In the lab, AlSb (F-43m) shows a volume of 28.86 Å³/atom (diffraction). PBE gives AlSb a volume of 30.1 Å³/atom.